First-principles data

Compound  Space group  Case  experiment  Functional  Remark  Result
ReRh2  Immm, no. 71  -  -  PET-OMat-S (machine-learned potential)  -  ΔHf -0.13 eV atom⁻¹
VWP2  P-3m1, no. 164  -  -  PBEsol  -  V/N 13.5 A^3/atom
NbIr3  Pm-3m  +3% uniaxial strain along [110], other dimensions held  -  r2SCAN  -  mean NN distance 2.757 Å; smallest first-neighbour distance of iridium 2.757 Å; longest Ir bond length in the first coordination shell 2.840 Å
ordered SrZn0.5Cd0.5OS  Cm, no. 8  -  -  r2SCAN  -  directionally averaged hole effective mass (harmonic mean) 0.584 m₀
Y2VFeO2Se4  C2/m, no. 12  -  -  HSE06  doubtful  V/N 17.1 A^3/atom
Ta8Ag  I4/mmm, no. 139  -  -  EAM (force field)  -  Hill shear modulus 63.38 GPa; E_Hill 169.3 GPa; elastic modulus C11 228.8 GPa; elastic modulus C12 143.2 GPa; elastic modulus C13 142.2 GPa; elastic modulus C33 229.3 GPa
ScPdIn2  P4/mmm, no. 123  -  -  vdW-DF3-opt1  -  V/N 19.4 A^3/atom
stishovite (silica)  -  -  highest zone-centre phonon = 966.2 cm⁻¹ (Raman)  PBEsol  without LO-TO splitting  highest optical phonon frequency at Γ 925 cm^-1
WFe2Ni  I4/mmm, no. 139  -  -  r2SCAN  -  net magnetization 0.88 μ_B/atom
zinc blende gallium antimonide  -  -  band gap = 0.75 eV (zincblende, 300 K)  HLE16  -  calculated band gap 0.00 eV
Sn2GeSSe5  P3m1  +1.8% shear strain between [11-20] and [1-100]  -  rVV10  -  E_strained − E_unstrained 0.698 meV atom⁻¹; τ_shear 0.488 GPa
WPd2  Immm, no. 71  -  -  HSEsol  -  V/N 14.4 A^3/atom